Calculations on cubic TiOSe (P2_13, no. 198) with r2SCAN+U yield a bulk modulus of 140 GPa.
With DFT-r2SCAN, we obtain for a (100)-oriented cubic ordered Mg0.5Zn0.5Al2S4 surface (F-43m, no. 216) a surface energy of 0.60 J/m2.
With DFT-r2SCAN, we obtain for cubic CaY3Se4 (Pm-3m, no. 221) a volume of 24.2 Å³/atom.
With DFT-r2SCAN, we obtain for tetragonal Ba4LaO4 (I4/m, no. 87) a density of 5.96 g/cm³, an energy above competing phases of 138 meV/atom, a cohesive energy of 5.04 eV/atom and a states at Fermi level of 0.39 per eV per atom.
With DFT-r2SCAN, we obtain for hexagonal Sc2Tc3Si (P6_3/mmc, no. 194) a resistivity at 300 K of a square wire 8 nm wide in r2SCAN of 36.5 μΩ cm.
With r2SCAN+rVV10, we obtain for tetragonal Ba2SnSbO6 (P4/mmm, no. 123) a shear modulus of 87 GPa and a Young's modulus of 218 GPa.
With r2SCAN+rVV10, we obtain for monoclinic ErCl3 (C2/m, no. 12) a density of 3.92 g/cm³ and an energy above competing phases of 12 meV/atom. In the lab, it shows a density of 3.77 g/cm³ (monoclinic, 298 K, X-ray density).
With DFT-HSE06, we obtain for sillenite Bi12GeO20 a volume of 16.1 Å³/atom. Experimentally, it has a volume of 15.82 Å³/atom (diffraction).
With DFT-r2SCAN, we obtain for ZrNb2C3 (Immm) a shear modulus of 202 GPa and a Young's modulus of 489 GPa.
Calculations on rhombohedral ThPt15In2Sn2 (R-3m, no. 166) with DFT-r2SCAN yield a density of 17.97 g/cm³, an energy above competing phases of 30 meV/atom, a cohesive energy of 5.67 eV/atom and a states at Fermi level of 0.49 per eV per atom.
With the Bethe-Salpeter equation (on r2SCAN's bands), we obtain for SnWO4 (C2/c) a binding energy of the lowest singlet exciton by the Bethe-Salpeter equation of 0.375 eV, a height of the first bright exciton above the lowest singlet of 0.000 meV, a separation of the lowest singlet from the first that isn't dark of 0.000 meV, a total oscillator strength of the first bright exciton of 2.33 per nm³, a best-polarised oscillator strength of the first bright exciton of 7.0 per nm³ and a height of the lowest singlet exciton above the lowest triplet of 88.3 meV.
Calculations on the (100) surface of Ge5P6 (P21/m) with DFT-r2SCAN yield a surface energy of 0.02 J/m2.
Calculations on cubic Sc8OsIr7 (Pm-3m, no. 221) with DFT-r2SCAN yield a volume of 16.5 Å³/atom.
With r2SCANh, we obtain for tetragonal Ga2Te (P4_12_12, no. 92) a magnetic moment of 0.00 μB/atom.
With DFT-r2SCAN, we obtain for a (111)-oriented orthorhombic Gd5Y3O12 surface (I2_12_12_1, no. 24) a surface energy of 1.03 J/m2.
Calculations on cubic ordered InAs0.25P0.75 (P-43m, no. 215) with perturbation theory (r2SCAN) yield an electronic permittivity, as AMSET was given it of 10.3.
Calculations on γ′-Co4N with DFT-r2SCAN yield a formation energy of 0.09 eV/atom.
With DFT-r2SCAN, we obtain for the (110) surface of Mg2RuPtIn2 (P42/nnm) a surface energy of 1.13 J/m2.
With DFT-r2SCAN, we obtain for rhombohedral NaLiYScSeS3 (R-3m, no. 166) a shear modulus of 34 GPa and a Young's modulus of 83 GPa.
With r2SCAN+rVV10, we obtain for orthorhombic BeSiN2 (Pmc2_1, no. 26) a volume of 8.3 Å³/atom. In experiments on BeSiN2 (Pna21), the volume is 8.36 Å³/atom (diffraction).
With r2SCAN+U, we obtain for a (001)-oriented tetragonal MgVO2 surface (P4mm, no. 99) (remark: may be polar) a surface energy of 1.35 J/m2.
Calculations on tetragonal ZnSb2 (P4_12_12, no. 92) with DFT-r2SCAN yield a bulk modulus of 45 GPa.
Calculations on tetragonal CuGa4 (I4/mmm, no. 139) with vdW-DF-cx yield a formation energy of -0.03 eV/atom.
Calculations on orthorhombic Tl5SrTiNbSe8 (P2_12_12, no. 18) with DFT-HSE06 yield a computed band gap of 2.48 eV.
With DFT-r2SCAN, we obtain for B2 PdCu a magnetic moment of 0.00 μB/atom.
Calculations on a (110)-oriented monoclinic HgS2 surface (C2/c, no. 15) with DFT-r2SCAN yield a surface energy of 0.13 J/m2.
With rev-vdW-DF2, we obtain for BiTe4 (R-3m) a formation energy of -0.04 eV/atom.
With r2SCAN+rVV10, we obtain for rhombohedral Pb2Bi7Se (R3m, no. 160) a formation energy of -0.06 eV/atom.
With r2SCAN+D4, we obtain for rhombohedral Bi2Ir2Te3 (R-3m, no. 166) a density of 10.66 g/cm³, an energy above competing phases of 320 meV/atom and a states at Fermi level of 0.839 per eV per atom.
With DFT-r2SCAN, we obtain for orthorhombic Cu2Ta4O11 (Ama2, no. 40) a magnetic moment of 0.00 μB/atom.
With DFT-PBEsol, we obtain for orthorhombic V5Si2P2 (Cmce, no. 64) a bulk modulus of 197 GPa.
With r2SCAN+D4, we obtain for rhombohedral Ge2SiAs (R-3m, no. 166) a shear modulus of 33 GPa and a Young's modulus of 79 GPa.